formula	space group	case	theory	calculated band gap [eV]	measured
rosiaite-type MnSb2O6	-	-	HSEsol	2.25	MnSb2O6 (P321): band gap = 1.78 eV (nanostructure, photoacoustic spectroscopy)
RuAsSe	P21	+3% biaxial strain in the (001) plane, other dimensions held	B3LYP	2.07	-
CoMo7	Im-3m	-	HSE06 hybrid DFT	0.00	-
BaGeBr6	Fm-3m	-	GW (G₀W₀@r²SCAN)	3.27	-
α-GaAgO2	-	+0.75% biaxial strain in the (0001) plane	HSE06 hybrid DFT	2.03	unstrained GaAgO2 (3-layer polytype, R-3m): band gap = 2.5 eV (powder, diffuse reflectance)
Ga3In3P5As	P3m1	+2% uniaxial strain along [1-100], other dimensions held	HSE06@PBE	1.15	-
half-Heusler PdTiGe	-	-	HSE06 hybrid DFT	0.99	-
Bi2HgAgSr2	P3m1	-0.75% biaxial strain in the (0001) plane	HSE06 hybrid DFT	0.00	-